{"compound": "monoclinic Ca2AlBiO6", "space_group": "P21/c", "system": "(010) face, 8.4 Å film", "method": "HSE06", "calculated VBM–CBM gap [eV]": 2.0}
{"compound": "layered perovskite Sr2RuO4", "space_group": "I4/mmm", "system": "Fe substituting for Ru, 1 in 5", "method": "PBEsol", "near-EF spin polarization [%]": 8.29}
{"compound": "BaYCuNiO5", "space_group": "P4mm", "system": "Fe substituting for Cu, 1 in 4", "method": "r²SCAN", "ΔE_sub [eV]": -3.8}
{"compound": "HfTiCu", "system": "(110) film, about 11 Å thick, with Pd for the outermost Cu", "method": "r²SCAN", "net spin moment [μ_B/atom]": 0.2}
{"compound": "orthorhombic ordered Ba0.5Sr0.5PtSn3", "space_group": "Amm2", "method": "HSE06", "mean atomic volume [Å³/atom]": 27}
{"compound": "monoclinic La6PSb5", "space_group": "C2/m", "method": "r²SCAN", "electronic density of states near the Fermi level (within about 0.4 eV) [states/eV per atom]": 0.125}
{"compound": "1T-TaS2", "space_group": "P-3m1", "system": "Ti substituting for Ta, 1 in 9", "method": "r²SCAN", "remark": "doubtful: it includes the strain energy of another functional's geometry", "ΔE_sub [eV]": -1.1}
{"compound": "monoclinic rubidium trichlorostannate", "space_group": "P21/m", "system": "(100) face, 11.0 Å film", "method": "PBEsol", "electron affinity χ [eV]": 2.8}
{"compound": "monoclinic CoP2O7", "space_group": "C2", "system": "neutral missing P atom, 30-atom cell", "method": "r²SCAN", "mean outward NN displacement Δr around the defect [Å]": 0.369, "displacement d_max of the most displaced host atom [Å]": 0.625}
{"compound": "L12 TaIr3", "method": "r²SCAN+SOC", "electronic density of states near the Fermi level (within about 0.2 eV) [states/eV per atom]": 0.329, "avg. Fermi velocity vF [10⁵ m/s]": 6.100}
{"compound": "monoclinic ordered Sn0.2Ge0.4Si0.4", "space_group": "C2/m", "system": "(110) face, 8.0 Å film, hydrogen-capped", "method": "LDA", "electron affinity χ [eV]": 3.5}
{"compound": "monoclinic carborundum", "space_group": "Cm", "system": "P-on-Si substitution (site 7 of 7), 14.3% P", "method": "HSE06", "electronic density of states near the Fermi level (within about 0.4 eV) [states/eV per atom]": 0.061}
{"compound": "VB2F8", "space_group": "C2/m", "system": "neutral Li interstitial, 33-atom cell, from the pure elements", "method": "rVV10", "energy of formation [eV]": -0.7}
{"compound": "WZ indium monophosphide", "system": "Hg-on-In substitution, 1 in 24", "observed": "InP (P63mc): band gap = 1.42 eV (nanostructure, 300 K, photoluminescence)", "method": "HSE06", "calculated max. energy gap near EF [eV]": 1.308, "calculated ε(lowest unoccupied) − ε(highest occupied) [eV]": 0.000}
{"compound": "scheelite-type YAsO4", "space_group": "I41/a", "observed": "bulk modulus = 149 GPa (powder, 295 K, synchrotron XRD in a diamond-anvil cell)", "method": "r²SCAN", "bulk modulus K [GPa]": 161}
{"compound": "orthorhombic stannous telluride", "space_group": "Pnma", "system": "free-standing 2D crystal, 1 layer", "method": "HSE06", "VBM depth below vacuum [eV]": 4.3}
{"compound": "CaIrO3-type magnesium metagermanate", "system": "Si-on-Mg substitution, 1 in 6", "method": "PBEsol", "ΔE_sub [eV]": 3.9}
{"compound": "triclinic ordered Mg0.1Zn0.4Cd0.1Hg0.4Se0.4Te0.6", "space_group": "P1", "method": "LDA", "heat of formation [eV per atom]": -0.3}
{"compound": "CsZn4P2As", "space_group": "P4/mmm", "method": "HSE06", "calculated max. energy gap near EF [eV]": 0.937, "calculated ε(lowest unoccupied) − ε(highest occupied) [eV]": 0.937}
{"compound": "ZnTe", "space_group": "R-3m", "observed": "ZnTe (zincblende, F-43m): density = 5.636 g/cm³", "method": "HSE06+D3", "unit cell dimension a [Å]": 4.300, "unit cell dimension c [Å]": 21.17, "calculated density [g/cc]": 5.671, "average distance from each atom to its closest neighbor [Å]": 2.647, "average distance between Te and its 4 nearest neighbours [Å]": 2.686}
{"compound": "Hf3NbCN2", "space_group": "Imm2", "system": "(010) surface, 11.3 Å film", "method": "r²SCAN", "electronic density of states near the Fermi level (within about 0.2 eV) [states/eV per atom]": 0.458}
{"compound": "Zr4TaC4", "space_group": "I4/m", "system": "(100) surface, 7.3 Å film", "method": "PBEsol", "E_vac − EF [eV]": 3.4}
{"compound": "Ge3N4", "space_group": "P31c", "system": "Zn substituting for Ge (site 1 of 2), 1 in 12", "method": "r²SCAN+rVV10", "net μ_spin per cell [μB]": 2, "highest spin magnetic moment among all atomic sites [μB]": 0.522}
{"compound": "Ta6Ru5Rh", "space_group": "C2/m", "method": "PET-OMAD-S (machine-learned potential)", "G_Hill [GPa]": 97.06, "polycrystalline Young's modulus (Hill) [GPa]": 258.6, "νH": 0.332, "polycrystalline longitudinal elastic wave velocity vl [km s⁻¹]": 5.053, "polycrystalline transverse sound velocity [km s⁻¹]": 2.532, "ΘD (elastic) [K]": 339.3}